Calculated properties

CsF6PdTl (space group F-43m)
functional: HSE06
largest atomic moment: 1.46 μB
magnetisation: 0.00 T
lead of parallel spins over the best other order: -32 meV per magnetic atom

Ag2Cl6U (space group P-3)
functional: r2SCAN+rVV10
remark: the magnetic order is undecided
largest atomic moment: 1.92 μB
magnetisation: 0.12 T
lead of parallel spins over the best other order: 0.0 meV per magnetic atom

K2IrO2 (space group I4/mmm)
functional: r2SCAN
largest atomic moment: 1.22 μB
magnetisation: 0.35 T

Ga2Mn3Y3Zn (space group P-62m)
functional: r2SCAN
largest atomic moment: 4.11 μB
magnetisation: 0.00 T
size of the spin polarisation at Fermi level: 0.0 %
lead of parallel spins over the best other order: -148.8 meV per magnetic atom

Fe2P2O7 (space group P-1)
functional: r2SCAN
largest atomic moment: 3.36 μB
magnetisation: 0.00 T
lead of parallel spins over the best other order: -6 meV per magnetic atom

FeO4Sr2 (space group I4/mmm)
functional: r2SCAN+U
remark: the magnetic order is undecided
largest atomic moment: 3.48 μB
magnetisation: 0.50 T
size of the spin polarisation at Fermi level: 100 %
lead of parallel spins over the best other order: 1 meV per magnetic atom
experiment: ordered moment = 3.5 μB (for Fe, the largest in a cycloid that falls to 1.9 μB, at 1.8 K, by neutron diffraction, on a powder)

RbFeCl4 (space group I-42m)
functional: r2SCAN+U
largest atomic moment: 3.91 μB
magnetisation: 0.29 T
lead of parallel spins over the best other order: 1 meV per magnetic atom

zircon-type CrLuO4
functional: PBE
largest atomic moment: 0.75 μB
magnetisation: 0.15 T
size of the spin polarisation at Fermi level: 100 %
lead of parallel spins over the best other order: 12 meV per magnetic atom

K4Y3U2S10 (space group R-3m)
functional: r2SCAN
remark: the magnetic order is undecided
largest atomic moment: 2.25 μB
magnetisation: 0.11 T
size of the spin polarisation at Fermi level: 100 %
lead of parallel spins over the best other order: 0.0 meV per magnetic atom

FeIY (space group P4/nmm)
functional: r2SCAN+rVV10
remark: the magnetic order is undecided
largest atomic moment: 2.79 μB
magnetisation: 0.00 T
size of the spin polarisation at Fermi level: 0.0 %
lead of parallel spins over the best other order: 0.0 meV per magnetic atom

GdRhSnH2 (space group P63/mmc)
functional: r2SCAN
largest atomic moment: 7.02 μB
magnetisation: 1.20 T
size of the spin polarisation at Fermi level: 15 %
lead of parallel spins over the best other order: 14 meV per magnetic atom

C2N2Ta3U (space group P6_3/mmc)
functional: r2SCAN
remark: the magnetic order is undecided
largest atomic moment: 1.78 μB
magnetisation: 0.31 T
size of the spin polarisation at Fermi level: 40 %
lead of parallel spins over the best other order: 1.7 meV per magnetic atom

Al4Co2Ni (space group P4/mmm)
functional: r2SCAN
remark: the magnetic order is undecided
largest atomic moment: 0.86 μB
magnetisation: 0.00 T
size of the spin polarisation at Fermi level: 0.0 %
lead of parallel spins over the best other order: 0.0 meV per magnetic atom

F11Mn2Rb7 (space group Cmmm)
functional: r2SCAN+U
largest atomic moment: 4.18 μB
magnetisation: 0.00 T
lead of parallel spins over the best other order: -21 meV per magnetic atom

Eu4Se3F4 (space group Amm2)
functional: r2SCAN
remark: the magnetic order is undecided
largest atomic moment: 6.64 μB
magnetisation: 0.00 T
size of the spin polarisation at Fermi level: 0.0 %
lead of parallel spins over the best other order: -2 meV per magnetic atom

MnO3Rh (space group C2)
functional: r2SCAN+U
largest atomic moment: 3.46 μB
magnetisation: 0.00 T
lead of parallel spins over the best other order: -2 meV per magnetic atom

CrO6TeYb (space group P2_12_12)
functional: r2SCAN+U
largest atomic moment: 2.48 μB
magnetisation: 0.00 T
lead of parallel spins over the best other order: -6.4 meV per magnetic atom

hexagonal Fe3Ge
functional: r2SCAN
largest atomic moment: 2.67 μB
magnetisation: 1.81 T
size of the spin polarisation at Fermi level: 25 %
lead of parallel spins over the best other order: 66 meV per magnetic atom
experiment: ordered moment = 2 μB (hexagonal kagome, Mn3Sn type, for Fe), saturation moment per atom = 1.65 μB (Ni3Sn type (D019), extrapolated to 0 K)

Fe3S4 (space group C2/m)
functional: r2SCAN
largest atomic moment: 3.38 μB
magnetisation: 0.00 T
size of the spin polarisation at Fermi level: 27 %
lead of parallel spins over the best other order: -313 meV per magnetic atom
experiment: Fe3S4 (Fd-3m): ordered moment = 3 μB (for Fe, 10 K, neutron powder diffraction), saturation moment per atom = 0.4843 μB (powder, 10 K, magnetometry)

Ni2O3 (space group R-3)
functional: r2SCANh
largest atomic moment: 1.61 μB
magnetisation: 0.00 T
lead of parallel spins over the best other order: -6 meV per magnetic atom

EuPO3 (space group P21/c)
functional: r2SCAN
remark: the magnetic order is undecided
largest atomic moment: 6.77 μB
magnetisation: 1.08 T
lead of parallel spins over the best other order: 1 meV per magnetic atom

Li4O5Os (space group I4/m)
functional: r2SCAN
largest atomic moment: 0.74 μB
magnetisation: 0.00 T
lead of parallel spins over the best other order: -135 meV per magnetic atom

CdI2-type I2Mn
functional: HSE06+D3
largest atomic moment: 4.59 μB
magnetisation: 0.00 T
experiment: ordered moment = 4.6 μB (hexagonal, for Mn, neutron diffraction)

Al2CoCrO6 (space group Cm)
functional: PBE
largest atomic moment: 2.33 μB
magnetisation: 0.00 T
lead of parallel spins over the best other order: -20 meV per magnetic atom

Fe3Ta (space group P-4m2)
functional: r2SCAN
largest atomic moment: 3.15 μB
magnetisation: 1.47 T
size of the spin polarisation at Fermi level: 2 %
lead of parallel spins over the best other order: 52 meV per magnetic atom

CaCo4O5 (space group C2/c)
functional: r2SCAN+U
largest atomic moment: 2.46 μB
magnetisation: 0.00 T
lead of parallel spins over the best other order: -43.6 meV per magnetic atom

CsNi2Te2 (space group I4/mmm)
functional: r2SCAN
remark: the magnetic order is undecided
largest atomic moment: 0.71 μB
magnetisation: 0.14 T
size of the spin polarisation at Fermi level: 6 %
lead of parallel spins over the best other order: 0.0 meV per magnetic atom

F4Li2Mn (space group Pc)
functional: PBE
largest atomic moment: 3.99 μB
magnetisation: 0.00 T
lead of parallel spins over the best other order: -2 meV per magnetic atom

Cl9K3W2 (space group R3m)
functional: r2SCAN
largest atomic moment: 1.10 μB
magnetisation: 0.00 T
lead of parallel spins over the best other order: -207 meV per magnetic atom

Ca2PbIrO6 (space group P21)
functional: r2SCAN
largest atomic moment: 1.02 μB
magnetisation: 0.00 T
lead of parallel spins over the best other order: -117 meV per magnetic atom

MgO4V2 (space group Imma)
functional: r2SCAN+U
largest atomic moment: 1.50 μB
magnetisation: 0.00 T
lead of parallel spins over the best other order: -8 meV per magnetic atom
experiment: MgO4V2 (tetragonally distorted spinel, I-4m2): ordered moment = 0.47 μB (for V, neutron diffraction)

CuK2O2 (space group Immm)
functional: r2SCAN
largest atomic moment: 0.58 μB
magnetisation: 0.00 T
lead of parallel spins over the best other order: -9.7 meV per magnetic atom